Computed values

crystal & space group & system & theory & remark & result & experimental value \\
\hline
Ag2SnAsP & #10 & (1+1) SL & DFT (PBEsol) & doubtful: the k-mesh, or the interpolation on it, may be too coarse & density of states N(E) averaged over approximately EF ± 0.4 eV 0.399 states/eV per atom & - \\
ZrPtSSe3 & #8 & - & HSE12s & - & theoretical E_gap 1.01 eV & - \\
CaPd2Al & #59 & - & DFT (r2SCAN) & - & theoretical E_gap 0.00 eV & - \\
Mn2SSe2 & - & sheet, bilayer, 0° twist, Se atop Se & rVV10 & - & density of states N(E) averaged over approximately EF ± 0.2 eV 0.507 states/eV per atom; spin polarisation of the electronic states near the Fermi level 27.84 %; largest local magnetic moment (spin contribution) 3.714 Bohr magnetons; adhesion energy between the two layers 0.350 J/m2 & - \\
SrLaRh & #63 & - & r²SCAN+rVV10 & - & E_form -0.46 eV per atom & - \\
FeSi2 & P4/mmm & - & SCAN & - & average volume per atom 12.1 Å^3/atom & volume 12.47 Å³/atom (diffraction) \\
AgAuIn4 & #125 & (1+1) SL & DFT (r2SCAN) & - & E_form -0.13 eV per atom & - \\
HfFeIr2Co2AlGa & #115 & (1+1) SL & DFT (r2SCAN) & - & E_form -0.61 eV per atom & - \\